Q: What does r2SCAN+rVV10 give for a sheet of Cr2Se2Te (two layers, turned 180°, Te over Se) (remark: doubtful: so small a gap may close between the k-points)?
A: The calculated band gap is 0.02 eV.

Q: What does HSE06 hybrid DFT give for CsSnBrICl (space group P4/mmm) (2 + 2 superlattice)?
A: The calculated band gap is 0.35 eV.

Task: estimate the HSE06@PBE result for a sheet of Bi2S3 (two layers, parallel, S over a deeper S).
Answer: electron affinity (EA) 5.12 eV

Task: estimate the GGA-PBEsol result for TiSiN2O (space group Cc, monoclinic).
Answer: ΔE_f -1.79 eV per atom

Task: estimate the PET-OMAD-S (machine-learned potential) result for InGaPAs (space group Pmm2) (3 + 3 superlattice).
Answer: Debye temperature from elastic wave velocities 293.1 K

As measured, HfFe2 (Fd-3m) has a saturation moment per atom of 1.12 μB (4.2 K, saturation magnetization).
Task: estimate the DFT-LDA result for C15 HfFe2 (space group Fd-3m).
Answer: net magnetic moment μ 1.05 Bohr magnetons per atom

Task: estimate the r2SCAN meta-GGA result for Hf4CN (space group Cmmm, orthorhombic) (periodic 1/1 multilayer).
Answer: average DOS within approximately ±0.4 eV of the Fermi level 0.422 states/eV per atom

Q: What does GGA-PBEsol give for NaAlS2 (space group P3m1, trigonal) (remark: doubtful)?
A: The hole eff. mass (directional harmonic avg.) is 0.898 m_0.

Q: What does PBE+U give for Bi2FeRuO6 (space group R3, rhombohedral) (periodic 1/1 multilayer)?
A: The degree of spin polarisation around E_F is -56.29 % and the maximum local spin moment is 4.084 μB.

Task: estimate the rVV10 result for AuBiPCl (space group R3m, rhombohedral).
Answer: average DOS within approximately ±0.4 eV of the Fermi level 0.508 states/eV per atom

Q: What does GGA-PBE give for YScO3 (space group P63/mmc, hexagonal)?
A: The cell volume per atom is 13.8 Å3/atom.

Q: What does MACE-MPA-0 (machine-learned potential) give for ordered AgAl0.5In0.5Te2 (space group I-4, tetragonal) (periodic 1/1 multilayer)?
A: The Debye temperature from elastic wave velocities is 160.0 K.

Q: What does DFT-LDA give for a two-dimensional crystal of SnS2 (two monolayers stacked with a 180° twist, sulfur above tin)?
A: The calculated band gap is 1.25 eV.

Task: estimate the r2SCAN meta-GGA result for Ta2CN (space group P-62m, hexagonal) (periodic 2/2 multilayer).
Answer: average DOS within approximately ±0.4 eV of the Fermi level 0.276 states/eV per atom

Q: What does GGA-PBE give for ordered CoNiSi1.5Ge0.5 (space group Pm, monoclinic)?
A: The cell volume per atom is 12.3 Å3/atom.

Q: What does WC give for MgInNb6 (space group P-4m2, tetragonal) (periodic 2/2 multilayer) (remark: doubtful: it includes the strain energy of another functional's geometry)?
A: The ΔE_f is 0.15 eV per atom.

Q: What does r2SCAN meta-GGA give for ZrSnO4 (space group P21/c, monoclinic) (remark: doubtful)?
A: The ΔE_f is -2.79 eV per atom.

Q: What does r2SCAN meta-GGA give for ordered Hf0.5Zr1.5CN (space group Cmmm, orthorhombic) (periodic 1/1 multilayer)?
A: The average DOS within approximately ±0.4 eV of the Fermi level is 0.238 states/eV per atom.

Q: What does PBE+D3(BJ) give for a two-dimensional crystal of WSSe (double layer, 180° relative rotation, S facing a hollow of the other layer) (remark: doubtful)?
A: The ionization energy is 4.33 eV.

Q: What does GGA-PBE give for chalcopyrite CuGaS2?
A: The ΔE_f is -0.59 eV per atom.

Experimentally, In0.5Al0.5N (alloy, wurtzite, P63mc) has an optical gap of 2.56 eV (film, sputtered on sapphire, degenerate n-type 10^20-10^21 cm-3, Burstein-Moss shifted).
Task: estimate the GGA-PBEsol result for ordered In0.5Al0.5N (space group P3m1, trigonal).
Answer: calculated band gap 0.93 eV

Experimentally, La2Al2O6 (R-3c) has a formation enthalpy of -3588 kJ/mol (298 K).
Q: What does MACE-MPA-0 (machine-learned potential) give for cubic perovskite LaAlO3?
A: The ΔE_f is -3.46 eV per atom.

Q: What does GGA-PBEsol give for ordered Nb3Al0.5Ga0.5 (space group Pm-3, cubic) (periodic 1/1 multilayer)?
A: The average DOS within approximately ±0.4 eV of the Fermi level is 1.252 states/eV per atom.

Task: estimate the DFT-LDA result for MoVS2Se2 (space group P3m1, trigonal) (remark: doubtful: it includes the strain energy of another functional's geometry).
Answer: ΔE_f -0.90 eV per atom

Task: estimate the PET-OMAD-S (machine-learned potential) result for SnMgSi2N4 (space group Cm).
Answer: ΔE_f -0.80 eV per atom

Q: What does PBE+D3(BJ) give for CaMgCd2Cl8 (space group P21/m, monoclinic) (periodic 2/2 multilayer) (remark: doubtful)?
A: The hole eff. mass (directional harmonic avg.) is 1.748 m_0.

Q: What does DFT-LDA give for a sheet of BiAsSe2Te (two layers, turned 180°, Te over Se) (remark: doubtful)?
A: The electron affinity (EA) is 5.36 eV.

Q: What does GGA-PBE give for NiAgCu2Al2 (space group P4mm, tetragonal) (periodic 2/2 multilayer)?
A: The ΔE_f is -0.23 eV per atom.

Q: What does GGA-PBEsol give for GaBP2 (space group P3m1, trigonal)?
A: The cell volume per atom is 15.6 Å3/atom.

Task: estimate the GGA-PBE result for ordered Si0.5Ge0.5Te0.5S1.5 (space group P1, triclinic) (periodic 1/1 multilayer).
Answer: mean bond length at the Ge site for 3-fold coordination 2.278 angstrom

Task: estimate the HSEsol result for a sheet of In2S3 (two layers, turned 180°, S over In).
Answer: calculated E_g (direct) 1.850 eV

Q: What does DFT-LDA give for ordered WS0.5Se1.5 (space group P3m1, trigonal)?
A: The effective mass of electrons is 0.45 m_0.